Computed values

PBEsol predicts that Pb1 Se2 (No. 205) (+2.4% biaxial strain in (111), no Poisson relaxation) (remark: without LO-TO splitting) has a highest zone-center phonon frequency of 261 cm⁻¹.
PBEsol gives Cu1 K4 O2 Rb1 Se1 (No. 123) (remark: without LO-TO splitting) a highest zone-center phonon frequency of 633 cm⁻¹.
optB88-vdW gives In2 Pd1 (No. 123) (remark: doubtful: it includes the strain energy of another functional's geometry) a formation energy of -0.29 eV per atom.
MACE-MPA-0 (machine-learned potential) predicts that Ag1 Au1 Cl6 Sn1 Sr1 (No. 146) has a volume of 30.2 Å³ per atom.
GFN1-xTB (tight binding) gives Al4NPAs2 (I-4) an elastic constant C44 of 47.98 GPa, a Poisson's ratio (Hill average) of 0.296, a Vickers hardness (empirical estimate) of 5.303 GPa, a longitudinal speed of sound in a polycrystal of 5.989 km/s, a transverse speed of sound in a polycrystal of 3.226 km/s and an elastic Debye temperature of 404.5 K.
r2SCAN predicts that C2 Nb2 Ti1 (No. 71) has a lowest optical phonon at the zone centre (negative if imaginary) of 200.0 cm⁻¹.
r2SCAN+SOC gives TaWN2 (P-6) a volume of 11.2 Å³ per atom.
BEEF-vdW predicts that Mg4 Se2 Sn1 Te3 (No. 160) (biaxially strained by +2% in the (0001) plane) has a lowest optical phonon at the zone centre (negative if imaginary) of 40.92 cm⁻¹.
r2SCAN+rVV10 gives Al3 Ga1 N6 Sc2 (No. 156) a hole mass (harmonic mean over directions) of 0.693 m_e.
r2SCAN predicts that S1 Sc1 Se1 Y1 (No. 6) has a volume of 20.9 Å³ per atom.
PET-OMat-S (machine-learned potential) predicts that Cd1 Pd2 Pt2 (No. 71) has a highest zone-centre vibration of the computed cell of 200.5 cm⁻¹.
rVV10 predicts that beta-GaS (No. 194) (remark: doubtful) has a lattice thermal conductivity along the c axis at 300 K of 2.129 W/(m K). As measured, it has a thermal conductivity of 10 W/(m K) (single crystal, in the basal plane, 295 K, steady-state heat flow).
PBEsol predicts that Ag1 Au2 Bi3 In2 (No. 21) (remark: without LO-TO splitting) has a highest zone-center phonon frequency of 118 cm⁻¹.
r2SCAN gives Au1 In2 Sc3 (No. 123) a resistivity times mean free path, ρλ (along c) of 11.63 10⁻¹⁶ Ω m².
PBEsol gives Ca1 Ge1 Zn1 (No. 216) a density of 4.670 g/cm³, a mean distance to the nearest neighbour of 2.740 Å, a lattice constant a of 6.327 Å and a mean distance from the Ge site to its 4 nearest neighbours of 2.740 Å.
LDA predicts that Al1 N1 Zr6 (No. 148) has a density of states within about 0.2 eV of the Fermi level of 0.937 states/eV per atom.
PET-OMat-S (machine-learned potential) gives stannite Ag₂ZnSiSe₄ a formation energy of -0.36 eV per atom.
PBEsol gives Hg5 Se4 Te1 (No. 160) (-2.4% strain applied along the [0001] axis) a lowest optical phonon at the zone centre (negative if imaginary) of 14.58 cm⁻¹.
SevenNet-0 (machine-learned potential) predicts that Al2 Ga1 In2 N5 (No. 160) has a lowest optical phonon at the zone centre (negative if imaginary) of 65.40 cm⁻¹.
PBEsol gives Au1 Pt1 Zr2 (No. 123) a formation energy of -0.72 eV per atom.
rev-vdW-DF2 predicts that Mo1 Pt1 Ru1 Ti1 (No. 40) has a density of states within about 0.2 eV of the Fermi level of 0.992 states/eV per atom.
r2SCAN predicts that CaGa2Bi2O7 (R32) has a formation energy of -1.90 eV per atom.
HSE06 predicts that Mo3 Ti1 (No. 123) has a density of states within about 0.2 eV of the Fermi level of 0.639 states/eV per atom and a mean Fermi velocity of 6.661 10⁵ m/s.
HSE06 gives C1 Cd1 N2 (No. 166) (biaxially strained by +1.6% in the (112̄0) plane) a lattice constant c of 14.76 Å, a density of 4.648 g/cm³, a mean distance to the nearest neighbour of 1.518 Å, a shortest distance from N to its first shell of neighbours of 1.228 Å, a longest distance from N to its first shell of neighbours of 1.228 Å and a strain normal to the (11-20) plane of -1.719 %. In experiments on unstrained C1 Cd1 N2 (R-3m), a = 3.532, c = 14.555 Å (diffraction).